zinc-blende CdTe (F-43m), at 3 GPa by r²SCAN -> computed bandgap 1.37 eV [lab value: CdTe (F-43m) at ambient pressure: band gap 1.5 eV (bulk)]
cubic ScInN2 (Fd-3m, cubic) by SevenNet-l3i5+D3(BJ) (machine-learned potential) -> modulus of rigidity (Hill average) 87.66 GPa, E_Hill 226.4 GPa, highest phonon frequency at q = 0 for the cell used in the calculation 580.7 cm-1, total energy with respect to the R-3m-ordered phase 1.794 meV per atom, Poisson's ratio ν_H in the Hill approximation 0.291, v_L (polycrystal) 6.780 km/s
tetragonal Ga2Al3As5 (I-4m2, tetragonal), at 6 GPa by TPSS -> atomic volume 21.6 Å3/atom
InGaO3 (Cm), +3.6% biaxial strain in the (001) plane by PBE0@PBE -> computed bandgap 3.29 eV [lab value: unstrained InGaO3 (β-Ga2O3 type, C2/m): band gap 3.3 eV (approximate)]
hexagonal TaGa2 (P6/mmm, hexagonal) by LDA -> density of electronic states g(E) within roughly 0.2 eV on either side of the Fermi level 0.476 states/eV per atom, mean magnitude of the group velocity on the Fermi surface 4.770 10⁵ m/s
Ba3Si6N2O12 (P-3), -1% uniaxial strain along [1-100] by PBEsol -> computed E_g (direct) 4.949 eV
orthorhombic Ga3PAsSb (Imm2, orthorhombic), -1.2% uniaxial strain along [001] by HSE06@PBE -> computed bandgap 1.04 eV
tetragonal potassium trifluoronickelate (KNiF3) (I4/mcm, tetragonal) by vdW-DF-C09 (remark: not the ground state) -> maximum spin magnetic moment on a single atom 1.720 Bohr magnetons [lab value: KNiF3 (cubic, Pm-3m): ordered moment 2.2 μB (for Ni, 4.2 K)]
trigonal Al2AsSb (P3m1, trigonal) by PET-OMat-S (machine-learned potential) -> c44 27.25 GPa, Poisson's ratio ν_H in the Hill approximation 0.263, empirically estimated Vickers hardness 4.818 GPa, v_L (polycrystal) 5.058 km/s, transverse acoustic velocity v_T in polycrystalline form 2.867 km/s, Debye temperature from elastic constants 317.1 K
cubic Ca6BiSbN2 (Fm-3m, cubic) by PBEsol -> harmonic mean of the directional hole effective masses 0.121 m0, modulus of rigidity (Hill average) 52.16 GPa, E_Hill 121.6 GPa, c11 130.1 GPa, c12 25.92 GPa
monoclinic AlScTa2O8 (P2, monoclinic), +3% uniaxial strain along [001] by HSE06 -> computed bandgap 4.98 eV
orthorhombic elemental selenium (Se) (Pbam, orthorhombic) by PBE+D3(BJ) (remark: doubtful) -> mean magnitude of the group velocity on the Fermi surface 11.15 10⁵ m/s
trigonal CsSbP2O8 (P-3, trigonal) by r²SCAN -> harmonic mean of the directional hole effective masses 2.423 m0
rhombohedral Hf2ZrTi2N5 (R3m, rhombohedral), +1.5% biaxial strain in the (0001) plane by PET-OMat-S (machine-learned potential) -> atomic volume 11.1 Å3/atom
tetragonal TiWO5 (I4mm, tetragonal), at 10 GPa by PBE -> computed E_g (direct) 0.901 eV
rock-salt InSb (Fm-3m), +1.5% biaxial strain in the (001) plane, other dimensions held by LDA -> density of electronic states g(E) within roughly 0.2 eV on either side of the Fermi level 0.610 states/eV per atom, mean magnitude of the group velocity on the Fermi surface 10.27 10⁵ m/s, strain energy E_s 4.306 meV per atom, average in-plane stress (σ_xx + σ_yy)/2 (tensile > 0) 2.072 GPa
tetragonal Ge2Si (I4/mmm, tetragonal) by PET-OMat-S (machine-learned potential) -> atomic volume 19.4 Å3/atom
GeSi2N4 (Pm), +3% biaxial strain in the (001) plane by GFN1-xTB (tight binding) -> harmonic mean of the directional hole effective masses 2.071 m0, strain energy E_s 19.45 meV per atom, average in-plane stress (σ_xx + σ_yy)/2 (tensile > 0) 8.582 GPa
CdZn5S5Se (P3m1) by Stillinger-Weber (force field) -> c44 27.95 GPa, Poisson's ratio ν_H in the Hill approximation 0.327, v_L (polycrystal) 5.267 km/s, transverse acoustic velocity v_T in polycrystalline form 2.671 km/s, Debye temperature from elastic constants 322.5 K
HfSe2 (Pa-3) by HSE06 -> computed bandgap 0.59 eV [lab value: HfSe2 (1T): band gap 1.1 eV (indirect)]
rhombohedral ZnHgSSe (R3m, rhombohedral) by MACE-MPA-0 (machine-learned potential) -> atomic volume 25.3 Å3/atom
orthorhombic AlB2N3 (Cmc21, orthorhombic), -0.8% biaxial strain in the (010) plane by r²SCAN (remark: doubtful) -> harmonic mean of the directional hole effective masses 1.048 m0
orthorhombic germanium(IV) oxide (GeO2) (Fddd, orthorhombic) by PBE -> computed bandgap 2.75 eV [lab value: GeO2 (rutile, P42/mnm): band gap 4.68 eV]
hexagonal elemental sodium (Na) (P63/mmc, hexagonal) by PET-MAD-S 1.6 (machine-learned potential) -> atomic volume 37.8 Å3/atom [lab value: volume 37.81 Å³/atom (5 K, diffraction)]